Calculated properties

Task: estimate the DFT-r2SCAN result for the (11-20) face of InGa3N2As2 (space group No. 160) (3.6 Å film).
Answer: theoretical E_gap 1.98 eV

Q: What does HISS+SOC give for the (100) face of BaCuSeF (space group No. 129) (4.2 Å film)?
A: The theoretical E_gap is 2.31 eV.
Experimentally, bulk BaCuSeF (P4/nmm) has a band gap of 3.0 eV (optical measurement).

Q: What does DFT-HSE06 give for the (001) surface of PdAu2Cu2Zn2 (space group C2/m) (18.8 Å film)?
A: The theoretical E_gap is 0.00 eV.

Q: What does DFT-r2SCAN give for the nickel platinum selenide NiPtSe4 (space group No. 1)?
A: The theoretical E_gap is 0.00 eV.

Q: What does PBEsol+DMFT give for the (100) face of manganese germanide Mn2Ge (space group No. 139) (8.8 Å film)?
A: The theoretical E_gap is 0.00 eV.

Q: What does DFT-r2SCAN give for the (100) surface of In5As4Sb (space group Imm2) (8.7 Å film)?
A: The theoretical E_gap is 1.13 eV.

Q: What does HSEsol+SOC give for the (110) surface of NbRh2Al3 (space group P4/mmm) (10.4 Å film)?
A: The theoretical E_gap is 0.00 eV.

Q: What does DFT-HSE06 give for the plutonium ruthenium silicide PuRu2Si2 (space group No. 139)?
A: The theoretical E_gap is 0.00 eV.

Task: estimate the DFT (LDA) result for the (100) face of potassium thallium sulfide KTlS (space group No. 11) (11.1 Å film).
Answer: theoretical E_gap 1.42 eV

Q: What does M06-2X give for the magnesium hafnium zirconium nitride Mg3Hf2ZrN6 (space group No. 12)?
A: The theoretical E_gap is 4.92 eV.

Q: What does DFT-HSE06 give for BeZn3Te3S (space group No. 160)?
A: The theoretical E_gap is 2.12 eV.

Q: What does DFT-r2SCAN give for PdCoIn4 intermetallic (space group No. 123)?
A: The theoretical E_gap is 0.00 eV.